Crystal & Space group & Theory & Result & expt. \\
\hline
BNiV & Cmcm, no. 63 & DFT (r2SCAN) & unscreened plasma energy of free electrons 3.48 eV; least unscreened plasma energy over polarisations 2.30 eV; lowest plasmon 11.96 eV; sunlight absorbed by an opaque piece 38 %; daylight through a 10 nm film 16 %; width of hyperbolic range 0.00 eV & - \\
Ca$_{9}$Ge$_{3}$N$_{2}$ & P-3m1, no. 164 & DFT (r2SCAN) & elastic constant (C11) 94.2 GPa; elastic constant (C12) 26.3 GPa; elastic constant (C13) 18.5 GPa; elastic constant (C33) 100 GPa; elastic constant (C44) 26.5 GPa; elastic constant (C14) -8.8 GPa & - \\
AsRuSe & P2$_{1}$/c, no. 14 & DFT (r2SCAN) & elastic constant (C46) -22.6 GPa & - \\
Au$_{4}$Mg$_{3}$Ni & P4/mmm, no. 123 & DFT (r2SCAN) & plasma frequency 6.50 eV; rms Fermi velocity 8.22 ×10⁵ m/s; resistivity times mean free path 10.4 ×10⁻¹⁶ Ω m²; lowest plasma frequency 6.44 eV; highest plasma frequency 6.63 eV; resistivity times mean free path along best axis 10.1 ×10⁻¹⁶ Ω m² & - \\
Ag$_{3}$Al$_{4}$Ba$_{2}$Ge & P-4m2, no. 115 & DFT (r2SCAN) & volume 23.4 Å³ per atom & - \\
CuNi$_{2}$Pt & I4/mmm, no. 139 & DFT (r2SCAN) & magnetisation 0.42 T; spin polarisation at Fermi level -59 % & - \\
CoMnO$_{7}$P$_{2}$ & P1, no. 1 & r2SCAN+U & gap slope with pressure -8.6 meV/GPa; theoretical gap slope with log volume 1.11 eV; theoretical least direct gap slope with log volume 1.13 eV; log moment slope with log volume 0.03; hydrostatic bulk modulus 130 GPa & - \\
CuIn5S8 & C2 & hybrid DFT (HSE06) & theoretical band gap 1.45 eV & CuIn5S8 (alloy, Fd-3m): band gap = 1.35 eV (0 K, intrinsic resistivity and Hall effect) \\
ordered Ba$_{0.5}$Ca$_{0.5}$Al$_{2}$ & P-3m1, no. 164 & DFT (r2SCAN) & field gradient Vzz (Ba) -1.69 ×10²¹ V/m²; field gradient's asymmetry (Ba) 0.00; quadrupole coupling size (Ba) 9.65 MHz; highest NQR line (Ba) 4.82 MHz; field gradient Vzz (Ca) 0.44 ×10²¹ V/m²; field gradient's asymmetry (Ca) 0.00 & - \\
O$_{8}$Sr$_{3}$Ti$_{2}$V & P-3m1, no. 164 & r2SCAN+U & hole mass (in the ab plane) 3.4 m_e & - \\
Co$_{2}$Ti$_{3}$Zn & P4/mmm, no. 123 & DFT (r2SCAN) & mean interband ε2 from 800 to 2500 nm 35 & - \\
CeGaO3 & Pnma & r2SCAN+U shifted to the HSE06 gap & refractive index at 589 nm (along a) 2.06; refractive index at 589 nm (along b) 2.06; refractive index at 589 nm (along c) 2.09 & - \\
AgCuRb$_{2}$H$_{4}$ & #70 & DFT (r2SCAN) & formation energy -0.14 eV per atom & - \\
Au$_{4}$CuInMg$_{2}$ & R-3m, no. 166 & DFT (r2SCAN) & volume 17.2 Å³ per atom & - \\
Al$_{3}$Gd$_{3}$Ge$_{2}$Os & P-62m, no. 189 & DFT (r2SCAN) & sizes of spin moments (with spin-orbit coupling, Gd) 7.04 μB; net spin moment (with spin-orbit coupling) 21.30 μB per formula unit & - \\
Ba3MgIn2 & P4/mmm & DFT (r2SCAN) & colour CIELAB (L*) 82; colour CIELAB (a*) -2; colour CIELAB (b*) 7; colour CIELAB (C*) 7 & - \\